DFT results

Crystal	Symmetry	Method	Result	measured
Rb₂SnS₃	C2/m	r²SCAN+rVV10	NN Sn–S separation 2.34 Å; NN Rb–S separation 3.22 Å	-
MnPd₆Cu	P4/mmm	DFT-r2SCAN	V_zz(Mn) -0.27 ×10²¹ V/m²; (V_xx − V_yy)/V_zz at the Mn site 0.00; magnitude of C_Q(Mn) 2.15 MHz; Mn NQR frequency ν_NQR (highest line) 0.644 MHz; V_zz(Cu) 0.00 ×10²¹ V/m²	-
Hf₃Ni₄Bi₄	I-42m	DFT-r2SCAN	E_above_hull 0.0 meV per atom; E_coh 4.62 eV/atom; theoretical density 11.49 g/cm3; DFT+SOC formation energy -0.319 eV/atom	-
FeCoGeSi	P2₁	DFT-r2SCAN	orbital-resolved DOS at E_F for Fe 3d (eV⁻¹ per Fe atom) 0.61; orbital-resolved DOS at E_F for Co 3d (eV⁻¹ per Co atom) 0.36; orbital-resolved DOS at E_F for Ge 4s (eV⁻¹ per Ge atom) 0.024; orbital-resolved DOS at E_F for Ge 4p (eV⁻¹ per Ge atom) 0.082; orbital-resolved DOS at E_F for Si 3p (eV⁻¹ per Si atom) 0.072	-
Na₄AlV₃O₈	C2/m	r²SCAN+U	effective density of states in the valence band at 300 K 1.9e+20 per cm³; E(VB) − E(VB−1) in the spin channel of the valence-band maximum 0.18 eV; ΔE to VB top of opposite spin 0.05 eV	-
Ce3As2N2	C2/m	DFT-r2SCAN	electron density-of-states effective mass 10 mₑ; effective DOS N_c (T = 300 K) 8.3e+20 per cm³; energy separation to the next conduction band 0.00 eV; effective mass of holes 1.2 mₑ; valence-band density-of-states effective mass 2.3 mₑ; effective density of states in the valence band at 300 K 8.7e+19 per cm³	-
Pd2HfGa	Pmmn	DFT-r2SCAN	magnitude of C_Q(Hf) 358 MHz; Hf NQR frequency ν_NQR (highest line) 74.0 MHz; V_zz(Ga) -3.14 ×10²¹ V/m²; (V_xx − V_yy)/V_zz at the Ga site 0.25; magnitude of C_Q(Ga) 13.0 MHz; Ga NQR frequency ν_NQR (highest line) 6.56 MHz	-
HfMnGa₂	Pnma	DFT-r2SCAN	DOS(E_F) (with SOC) 0.50 per eV per atom	-
Sr₃Cr₂O₈	P1	r²SCAN+U	net magnetization 0.13 T	Sr3Cr2O8 (monoclinic, orbitally ordered, C2/c): saturation moment per atom = 0.1515 μB (single crystal, in a saturating field, 1.5 K, pulsed high-field magnetisation)
KAlPo₂	I4/mcm	r²SCAN+rVV10	cell volume per atom 34.1 A^3/atom	-
La₂PdGa₃Ge₄	P-4m2	DFT-r2SCAN	electronic DOS at the Fermi energy 0.29 per eV per atom	-
MgPd₂Au₆	P4₂/mnm	DFT-HSE06	calculated band gap E_g 0.00 eV	-
TiRuPtGa	I-4m2	DFT-r2SCAN	V_zz(Ti) -0.90 ×10²¹ V/m²; (V_xx − V_yy)/V_zz at the Ti site 0.00; magnitude of C_Q(Ti) 5.35 MHz; Ti NQR frequency ν_NQR (highest line) 1.15 MHz; V_zz(Ru) 4.73 ×10²¹ V/m²; (V_xx − V_yy)/V_zz at the Ru site 0.00	-
CaRh₂GaSn	P4/nmm	DFT-r2SCAN	number of electrons in occupied 5s states per Sn atom 1.4; occupied Sn 5s band center relative to the Fermi level -8.10 eV; number of electrons in occupied 5p states per Sn atom 2.9; occupied Sn 5p band center relative to the Fermi level -3.20 eV	-
Fe₃Co₂Ir₄	C2/m	DFT-r2SCAN	average Bader volume of Fe 9.8 Å^3; average Bader volume of Co 10.2 Å^3; average Bader volume of Ir 16.7 Å^3	-
NaCu₂SbCl₆	R-3	DFT-r2SCAN	bandgap (r2SCAN, SOC not included) 2.16 eV	-